First-principles data

When Cs2InSb in P21/m (+0.5% uniaxial strain along [010]) is calculated with AM05, the volume per atom is 48 Å³/atom. When Sc2STe2 in R-3m, rhombohedral is calculated with rev-vdW-DF2, the volume per atom is 25 Å³/atom. When CaAu2Se4 in I41/a (at 1 GPa) is calculated with MACE-MPA-0 (machine-learned potential), the volume per atom is 25 Å³/atom. We ran DFT (LDA) on δ-WC and found that its volume per atom is 10 Å³/atom. In experiments on it, the volume is 10.32 Å³/atom (diffraction). When SrPS4 in P-1, triclinic is calculated with MACE-MPA-0 (machine-learned potential), the volume per atom is 27 Å³/atom. We ran DFT (r2SCAN) on ordered CoSi0.5Ge0.5 in Cm, monoclinic ([001] axis strained uniaxially by +0.8%) and found that its volume per atom is 12 Å³/atom. We ran r2SCAN+SOC on ordered MnSn0.5Ge0.5 in I4mm, tetragonal and found that its volume per atom is 15 Å³/atom. We ran DFT (r2SCAN) on bismite (Bi2O3) ([100] axis strained uniaxially by +2%) and found that its volume per atom is 17 Å³/atom. Experimentally, unstrained Bi2O3 (P21/c) has a volume of 16.51 Å³/atom (diffraction). We ran DFT (r2SCAN) on Rb2CuNiCl6 in P-3m1, trigonal and found that its volume per atom is 25 Å³/atom. When Ag2CdGeSSe3 in Aem2 is calculated with hybrid DFT (HSE06), the volume per atom is 26 Å³/atom. We ran DFT (r2SCAN) on ordered CoGe1.5Si0.5 in Aem2, orthorhombic and found that its volume per atom is 14 Å³/atom. When SrLi2Pt in Cmcm, orthorhombic is calculated with DFT-PBEsol, the volume per atom is 22 Å³/atom. We ran DFT (r2SCAN) on PbTi2SnO6 in Amm2, orthorhombic and found that its volume per atom is 13 Å³/atom. When CsRbLa2O4 in P-6m2, hexagonal ([1-100] axis strained uniaxially by -3%) is calculated with LAK, the volume per atom is 21 Å³/atom. We ran SevenNet-0 (machine-learned potential) on CaCuO2 in P2_1/m, monoclinic and found that its volume per atom is 13 Å³/atom. We ran r2SCAN+D3(BJ) on Lu2S3 in R-3m, rhombohedral (+2% (0001) biaxial strain) and found that its volume per atom is 26 Å³/atom. We ran DFT (r2SCAN) on UCu2Si2 in I4/mmm, tetragonal and found that its volume per atom is 16 Å³/atom. In the lab, UCu2Si2 (I4/mmm) shows a volume of 15.75 Å³/atom (diffraction). We ran MACE-MPA-0 (machine-learned potential) on HfRuRhIn in P-43m, cubic and found that its volume per atom is 17 Å³/atom. We ran hybrid DFT (HSE06) on La4Pd3Rh in P-1, triclinic and found that its volume per atom is 25 Å³/atom. We ran DFT-PBEsol on Sc2CoIn8 in P4/mmm, tetragonal and found that its volume per atom is 21 Å³/atom. We ran DFT (r2SCAN) on SrPbO3 in I4/mcm, tetragonal and found that its volume per atom is 15 Å³/atom. Experiment gives SrPbO3 (Pnma) a volume of 14.54 Å³/atom (diffraction). When Ag2AlGaSe4 in I-4, tetragonal (+0.8% (001) biaxial strain) is calculated with DFT-PBEsol, the volume per atom is 24 Å³/atom. We ran DFT (r2SCAN) on SrLa2Al2Ge4 in P1, triclinic (Cm atomic arrangement) and found that its volume per atom is 24 Å³/atom. We ran DFT-PBEsol on AgPd4NiSn2 in Amm2, orthorhombic and found that its volume per atom is 16 Å³/atom.